Calculated properties

Q: What does revPBE give for Heusler Ru2MnGa (Fm-3m)?
A: The heat of formation is -0.25 eV/atom.

Task: estimate the revTPSS result for K3B6O10Br (R3m).
Answer: heat of formation -2.35 eV/atom

Task: estimate the r2SCAN+rVV10, corrected for spin-orbit coupling result for perovskite CaSnO₃.
Answer: heat of formation -2.57 eV/atom

Q: What does r2SCAN give for B2 CsCl?
A: The heat of formation is -2.24 eV/atom.
In the lab, it shows a formation enthalpy of -442.8 kJ/mol (298 K).

Task: estimate the r2SCAN+D3 result for Ba₃Ho₂P₄S₁₆ (Pbcn, orthorhombic).
Answer: heat of formation -1.40 eV/atom

Task: estimate the optB86b-vdW result for BaSn₅ (P6/mmm, hexagonal).
Answer: heat of formation -0.36 eV/atom

Q: What does PBE0 give for perovskite KCoF₃ (Pm3̄m, cubic)?
A: The heat of formation is -2.73 eV/atom.

Q: What does RPBE give for GaCl3 (C2/m) (remark: it relaxed far from the starting structure)?
A: The heat of formation is -1.15 eV/atom.
In the lab, it shows a formation enthalpy of -525 kJ/mol (298 K, thermochemical tables).

Task: estimate the BLYP result for LiSrAlF₆ (LiSAF).
Answer: heat of formation -3.74 eV/atom

Task: estimate the B3LYP result for Tl₃AsSe₃ (R3m, rhombohedral) (remark: it relaxed far from the starting structure).
Answer: heat of formation -0.40 eV/atom

Task: estimate the PBEsol result for AuTeI (P21/c).
Answer: heat of formation -0.10 eV/atom

Task: estimate the revPBE result for chalcopyrite ZnSnP₂.
Answer: heat of formation -0.21 eV/atom
When it is measured, the formation enthalpy is -86.6 kJ/mol, or -0.224 eV/atom.

Task: estimate the revPBE result for K₃GdF₆ (P2₁/c, monoclinic).
Answer: heat of formation -3.22 eV/atom

Task: estimate the r2SCAN result for brownmillerite Ca₂Fe₂O₅.
Answer: heat of formation -2.43 eV/atom
When Ca2Fe2O5 (Pnma) is measured, the formation enthalpy is -511.3 kcal/mol (298 K).

Q: What does HSEsol give for chalcopyrite CdSnAs₂?
A: The heat of formation is -0.18 eV/atom.
In experiments on CdSnAs2 (I-42d), the formation enthalpy is -60.7 kJ/mol, or -0.157 eV/atom.

Q: What does B3LYP give for rock-salt CaTe?
A: The heat of formation is -1.94 eV/atom.
In the lab, it shows a formation enthalpy of -263.6 kJ/mol (B1, 298.15 K).

Q: What does BLYP give for TaMn₂ (P6₃/mmc, hexagonal)?
A: The heat of formation is -0.19 eV/atom.
Experimentally, it has a formation enthalpy of -43 kJ/mol (give or take 0.026, by direct synthesis calorimetry).

Task: estimate the BEEF-vdW result for CsCeCdSe₃ (Cmcm, orthorhombic).
Answer: heat of formation -1.42 eV/atom

Q: What does r2SCAN+D3 give for Pb5(PO4)3Cl (P63/m)?
A: The heat of formation is -2.08 eV/atom.

Task: estimate the PBEsol result for rutile MnF₂ (P4₂/mnm, tetragonal).
Answer: heat of formation -2.22 eV/atom
When it is measured, the formation enthalpy is -189 kcal/mol, or -2.732 eV/atom (298 K).

Q: What does r2SCAN give for rock-salt NbN?
A: The heat of formation is -1.11 eV/atom.
In the lab, NbN (phase not stated) shows a formation enthalpy of -237.42 kJ/mol (298 K).

Task: estimate the revPBE result for Tb₄GaSbS₉ (Aea2, orthorhombic).
Answer: heat of formation -1.49 eV/atom

Q: What does vdW-DF2 give for ZrSe₃ (P2₁/m, monoclinic)?
A: The heat of formation is -1.03 eV/atom.

Q: What does revPBE give for zircon-type HoPO₄?
A: The heat of formation is -2.86 eV/atom.
Experiment gives it a formation enthalpy of -1972 kJ/mol (powder, 298.15 K, oxide-melt solution calorimetry).